compound & symmetry & system & functional & remark & result & measured \\
\hline
WTi$_2$VSi$_4$ & No. 25 & -0.75% biaxial strain parallel to (001) & DFT (PBE) & - & average DOS within approximately ±0.2 eV of the Fermi level 0.541 states/eV per atom; E$_{strain}$ 1.611 meV per atom; average in-plane stress (σ$_{xx}$ + σ$_{yy}$)/2 (tensile > 0) -2.226 GPa & - \\
AlB$_2$P$_3$ & No. 63 & external pressure of 3 GPa & rev-vdW-DF2 & - & calculated energy band gap 0.00 eV & - \\
Si$_3$C$_2$Ge & No. 44 & +0.8% [100] uniaxial strain & DFT-LDA & - & calculated energy band gap 0.00 eV & - \\
face-centered cubic tungsten & - & - & WC & - & mean atomic volume 16.1 Å^3/atom & W (Im-3m): volume 15.85 Å³/atom (diffraction) \\
HfZrVN3 & P-3m1 & P-3m1 order with 33% unlike pairs & PET-MAD-S 1.6 (machine-learned potential) & - & mean atomic volume 10.8 Å^3/atom & - \\
RbCr$_2$O$_6$ & No. 227 & - & PET-OMat-S (machine-learned potential) & without LO-TO splitting & highest Γ-point phonon frequency 535 1/cm & - \\
Li7TaO6 & R3 & +1% biaxial strain in the (0001) plane & r2SCAN meta-GGA & - & orientationally averaged effective hole mass (harmonic average) 1.211 m0 & - \\
Zr$_2$VRu$_3$Si$_3$ & No. 38 & +1% biaxial strain parallel to (001) & DFT (PBEsol) & - & mean atomic volume 15.0 Å^3/atom & - \\